Simulation summary

Within SCAN, TiSnS4 [P2/m] (on the lattice of ZrSnS4) is found to have a calculated bandgap energy of 0.0 eV. orthorhombic B5 Ga1 N4 P2 [#38] was studied in HSE06@PBE, where its calculated bandgap energy equals 1.2 eV. In experiments on Mg1 O2 Zn1 (alloy, P63mc), the band gap is 4.5 eV (film). trigonal Mg1 O2 Zn1 [#156] (on the lattice of CdZnO2) was studied in vdW-DF-C09, where its calculated bandgap energy equals 1.3 eV. Experimentally, unstrained SnSe (orthorhombic layered, Pnma) has a band gap of 0.98 eV (80 K, optical absorption). orthorhombic SnSe [#62] (+2.4% biaxial strain in the (100) plane, other dimensions held) was studied in GW (G₀W₀@PBE), where its calculated bandgap energy equals 1.0 eV. Within PBE, goethite (HFeO2) (+1% uniaxial strain along [100]) is found to have a calculated bandgap energy of 0.5 eV. NaBaZrBiO6 [I-4m2] was studied in r2SCAN, where its calculated bandgap energy equals 1.9 eV. Within PBEsol, BaSrBi [I4/mmm] is found to have a calculated bandgap energy of 0.0 eV. Within PBE, rhombohedral Al1 Ga2 In1 O6 [#146] is found to have a calculated bandgap energy of 2.7 eV. In the lab, unstrained CdGa2Se4 (defect chalcopyrite, I-4) shows a band gap of 2.43 eV (298 K). Within HSE06@PBE, defect chalcopyrite CdGa2Se4 [I-4] (-1.5% biaxial strain in the (001) plane, other dimensions held) is found to have a calculated bandgap energy of 2.1 eV. Within HSE06@PBE, MgCdSiGeO6 [R3] is found to have a calculated bandgap energy of 4.4 eV. rhombohedral Ca1 O8 Pb1 Pt3 [#160] was studied in r2SCAN, where its calculated bandgap energy equals 0.6 eV. NaLuBiI [P4/mmm] was studied in PBE+D3(BJ), where its calculated bandgap energy equals 0.0 eV.